First-principles data

formula; symmetry; functional; remark; E_form [eV atom⁻¹]; experiment
Ge2NbO6Y; Amm2, No. 38; PBEsol; -; -2.25; -
Na3BaSr2AsSb2; Amm2; MS0; -; -0.91; -
Bi2CuY; P4/nmm, No. 129; N12; doubtful: it includes the strain energy of another functional's geometry; -0.46; -
Br6MnV2; C2/m, No. 12; optB86b-vdW; "not the ground state; doubtful: it includes the strain energy of another functional's geometry"; -1.05; -
Ga3N2P; P3m1, No. 156; PBEsol; -; -0.29; -
HfMgSc2; R-3m, No. 166; PET-OMat-S (machine-learned potential); -; 0.01; -
Cl4CuSr; I4/mcm, No. 140; LDA; doubtful: it includes the strain energy of another functional's geometry; -1.65; -
NaS2Zr; R-3m, No. 166; HSE06; doubtful: it includes the strain energy of another functional's geometry; -1.65; -
Cu2NiRu6; Immm, No. 71; PET-OMat-S (machine-learned potential); -; 0.14; -
AuHf3Sb2Zr3; P-62m, No. 189; HSE06; doubtful: it includes the strain energy of another functional's geometry; -0.65; -
BiHg2InSr; C2/m, No. 12; PET-OMAD-S (machine-learned potential); -; -0.38; -
FeIr2Ti3; P4/mmm, No. 123; r²SCAN+rVV10; -; -0.69; -
Al4Co6CuNi; I4/mmm, No. 139; LDA; doubtful: it includes the strain energy of another functional's geometry; -0.35; -
Sc2Ni2Si; C2/c; r²SCAN; -; -0.73; -
AgAuBaMg2; I4mm, No. 107; PET-OMAD-S (machine-learned potential); -; -0.39; -
BiGe2Sb3Te8; Cm, No. 8; PET-MAD-S 1.6 (machine-learned potential); doubtful: it includes the strain energy of another functional's geometry; -0.13; -
Mo8C3P; P422; mBEEF; doubtful: it includes the strain energy of another functional's geometry; 0.18; -
Br5P; Pbcm, No. 57; r²SCAN; doubtful: it includes the strain energy of another functional's geometry; -0.51; formation enthalpy -269.9 kJ/mol, or -0.4662 eV/atom (298.15 K)
BiIn4La3O12; Pm, No. 6; revTPSS; doubtful: it includes the strain energy of another functional's geometry; -2.26; -
InPd2SbZr2; I-42d, No. 122; PBEsol; -; -0.76; -
Bi2F12Zn; P-1, No. 2; SevenNet-0+D3(BJ) (machine-learned potential); -; -1.89; -
WVO4; P-421m; rMS-RPBEl; doubtful: it includes the strain energy of another functional's geometry; -1.92; -
stannite CuGaS4Zn2; -; PET-MAD-S 1.6+D3(BJ) (machine-learned potential); -; -0.91; -
Co2Fe7; P-3m1, No. 164; PBEsol; -; -0.01; -
Pd3Zr; I4/mmm, No. 139; PBEsol; -; -0.80; Pd3Zr (P63/mmc): formation enthalpy -337.6 kJ/mol (powder, direct synthesis calorimetry)
Al4Ta2Zr; I4/mmm, No. 139; vdW-DF-cx; doubtful: it includes the strain energy of another functional's geometry; -0.34; -
C2MoV; P-3m1, No. 164; r²SCAN+D3(BJ)-ATM; -; -0.15; -
Ag4RuY5; P4/mmm, No. 123; BEEF-vdW; doubtful: it includes the strain energy of another functional's geometry; -0.33; -
PbS3Sr2; C2/c, No. 15; SevenNet-l3i5 (machine-learned potential); -; -1.62; -
Cu4Pd; I4/m, No. 87; rMS-RPBEl; doubtful: it includes the strain energy of another functional's geometry; -0.07; -
MgY2Ga2; P4/mbm; PBEsol; -; -0.59; -
pyrite N2Pd; Pa-3, No. 205; HSE06; doubtful: it includes the strain energy of another functional's geometry; 0.63; -